Compound	Space group	System	Theory	Remark	Result	expt.
CoGa₃Ge₂Sc₃	P-62m, hexagonal	-0.75% uniaxial strain along [1-100]	r2SCAN+rVV10	-	calculated energy band gap 0.00 eV	-
Cu2HgSnS4	Ama2	-	PET-OMat-S (machine-learned potential)	-	ΔHf -0.24 eV/atom	-
Pd₂Y	Fd-3m, cubic	-	PBEsol	-	Hill shear modulus 50.14 GPa; VRH Young's modulus 134.2 GPa; single-crystal elastic constant C11 182.8 GPa; single-crystal elastic constant C12 115.8 GPa; single-crystal elastic constant C44 65.75 GPa; Voigt-Reuss-Hill Poisson ratio ν_VRH 0.338	-
AsBi₂PSc₄	Imma, orthorhombic	C2/m order with 46% unlike pairs	r2SCAN	-	volume 23.2 Å³/atom	-
Cu₂Ti	Cmcm, orthorhombic	-	PBEsol	-	magnetic moment per atom 0.27 μB/atom	-
MgNSc₃	Cmmm, orthorhombic	-	MACE-MPA-0 (machine-learned potential)	-	volume 18.7 Å³/atom	-
CsK3S2	Fmmm	-	vdW-DF-C09	doubtful: it includes the strain energy of another functional's geometry	total-energy difference E − E(ordered P-4m2) -2.066 meV atom⁻¹	-
Pb₇SSe₄Te₂	R-3m, rhombohedral	+1.6% uniaxial strain along [11-20], other dimensions held	r2SCAN	-	average nearest-neighbour interatomic distance 3.096 Å; shortest Pb–neighbor distance in the first coordination shell 3.018 Å; maximum first-shell Pb–neighbour separation r_max 3.256 Å	-
Cu₄Zn₅	I4/mmm, tetragonal	-	MS1	doubtful: it includes the strain energy of another functional's geometry	ΔHf -0.09 eV/atom	-
C₄H₅N₃O₅	P-1, triclinic	-0.75% biaxial strain in the (001) plane	HSE06+D3	-	volume 9.6 Å³/atom	unstrained C4H5N3O5 (P-1): volume 9.84 Å³/atom (170 K, diffraction)
GeS₄Sb₂	I-4m2, tetragonal	-	r2SCAN	-	volume 23.0 Å³/atom	-
CsY2TlTe4	P-6m2	+1.2% biaxial strain in the (0001) plane	PBEsol	-	direction-averaged hole mass mh (harmonic mean) 0.534 mₑ; elastic strain energy 1.566 meV atom⁻¹; direction-averaged in-plane stress σip (positive for tension) 0.636 GPa	-